2H-tungsten ditelluride in P63/mmc, nanosheet, N = 4 layers
functional: HSE06@PBE
IP: 4.7 eV

hexagonal ordered Hf0.25Zr0.75N in P-6m2, B_N (next to 3 Hf and 3 Zr), site fraction 1/16
functional: r2SCAN
electronic DOS in a window of about ±0.4 eV centered on the Fermi energy: 0.258 states/eV per atom

Ge2Sb2Se5 in P-3m1
functional: LDA
remark: doubtful: the gap is so narrow that the bands may be inverted
harmonic average of the effective mass of holes over crystal directions: 0.192 m₀

Bi6SSe2Te6, nanosheet
functional: revPBE+D3(BJ)
IP: 5.3 eV

O6PbSn3Sr2, nanosheet
functional: BLYP
remark: doubtful
calculated electronic band gap: 2.0 eV

Ba2ZrTiO6 in Fm-3m
functional: PBE
calculated maximum gap around the Fermi energy: 2.327 eV
calculated highest occupied to lowest unoccupied eigenvalue gap: 2.327 eV
measured: Ba2ZrTiO6 (alloy, Pm-3m): band gap = 3.3 eV (diffuse reflectance)

EuGe2-type CaSi2 in P-3m1, (11-20) surface, 9.7 Å film
functional: PBE
mean nearest-neighbor separation: 2.631 angstrom
slab thickness between the outermost nuclei: 8.222 angstrom
min. internuclear distance: 2.367 angstrom

bcc tantalum, Mo_Ta, site fraction 1/32
functional: PBE
remark: doubtful: it includes the strain energy of another functional's geometry
ΔE_sub: -0.4 eV